Calculated properties

PET-OMat-S (machine-learned potential) gives W5Re2 (C2/m) a mean atomic volume of 15.9 Å^3/atom. PET-OMat-S+D3(BJ) (machine-learned potential) predicts that HfSnS2Se2 (Pm) has a mean atomic volume of 23.8 Å^3/atom. PBEsol predicts that ZnAg₃ (Pm-3m) has a mean atomic volume of 16.0 Å^3/atom. PBEsol gives Ga₅P₂As₂Sb (Imm2) a mean atomic volume of 22.7 Å^3/atom. MACE-MPA-0 (machine-learned potential) gives α-cristobalite-like CO₂ (P4₁2₁2) a mean atomic volume of 8.0 Å^3/atom. Measurements on CO2 (Pa-3) find a volume of 14.82 Å³/atom (150 K, diffraction). PBEsol predicts that PbHfSrBaO₆ (Pmmm) has a mean atomic volume of 14.7 Å^3/atom. MACE-MPA-0 (machine-learned potential) predicts that Zn₂MgSe₃ (Imm2) has a mean atomic volume of 24.9 Å^3/atom. PBE gives CdSbGaS₄ (C2) a mean atomic volume of 26.5 Å^3/atom. MACE-MPA-0 (machine-learned potential) gives Ta3Co2WMo3 (R3) a mean atomic volume of 15.5 Å^3/atom. PBE gives AlGaIn₂Sb₄ (R3m) a mean atomic volume of 33.3 Å^3/atom. PBE predicts that Ti₂GeO₆ (C2) has a mean atomic volume of 18.2 Å^3/atom. PET-OMat-S+D3(BJ) (machine-learned potential) gives zinc-blende HgTe a mean atomic volume of 35.2 Å^3/atom. Experiment gives it a volume of 33.50 Å³/atom (diffraction). MACE-MPA-0 (machine-learned potential) gives AgPS3 (C2/m) a mean atomic volume of 24.7 Å^3/atom. As measured, it has a volume of 21.13 Å³/atom (diffraction). WC gives Li₄SeS (P4/mmm) a mean atomic volume of 16.8 Å^3/atom. PBEsol gives NbW3 (Cmmm) a mean atomic volume of 16.1 Å^3/atom. PET-OMAD-S (machine-learned potential) gives MoTiC (P3m1) a mean atomic volume of 12.3 Å^3/atom. MACE-MPA-0 (machine-learned potential) predicts that MoOS (Cmmm) (remark: doubtful: it relaxed to a cell whose proportions differ from the given one's by over 8%) has a mean atomic volume of 16.5 Å^3/atom. PET-MAD-S 1.6 (machine-learned potential) gives RhLi₄H₄ (I4/m) a mean atomic volume of 8.7 Å^3/atom. In experiments on it, the volume is 9.18 Å³/atom (diffraction). r2SCAN predicts that ZnCdTe₂ (P3m1) has a mean atomic volume of 31.8 Å^3/atom. GFN1-xTB (tight binding) predicts that SiGe₇ (P-43m) has a mean atomic volume of 24.0 Å^3/atom. PBE predicts that TiScBi₂O₆ (R3) has a mean atomic volume of 13.3 Å^3/atom. MACE-MPA-0 (machine-learned potential) gives ZrTiBa₂O₆ (P4/mmm) a mean atomic volume of 14.3 Å^3/atom. PBEsol gives Ga₂Al₂P₃As (Amm2) a mean atomic volume of 20.9 Å^3/atom. MACE-MPA-0 (machine-learned potential) gives Ti2TaNbO8 (C222) a mean atomic volume of 12.5 Å^3/atom. r2SCAN gives Ir₃LaB₂ (P6/mmm) a mean atomic volume of 13.9 Å^3/atom. As measured, it has a volume of 13.82 Å³/atom (diffraction). r2SCAN predicts that Pb₂STe (P4/mmm) has a mean atomic volume of 31.1 Å^3/atom. PET-OMAD-S (machine-learned potential) predicts that B₂NSb (P3m1) has a mean atomic volume of 11.7 Å^3/atom. PET-OMAD-S (machine-learned potential) predicts that In2GaAlSe6 (R3) has a mean atomic volume of 23.1 Å^3/atom. PBEsol predicts that wurtzite GaN has a mean atomic volume of 11.8 Å^3/atom. Experimentally, it has a volume of 11.52 Å³/atom (diffraction). PBE gives cubic GaAs a mean atomic volume of 24.0 Å^3/atom. As measured, it has a volume of 22.59 Å³/atom (diffraction). PET-MAD-S 1.6 (machine-learned potential) predicts that TaTiSi₂ (Immm) has a mean atomic volume of 15.0 Å^3/atom. PBEsol predicts that Cu₂SSe (P3m1) has a mean atomic volume of 17.5 Å^3/atom.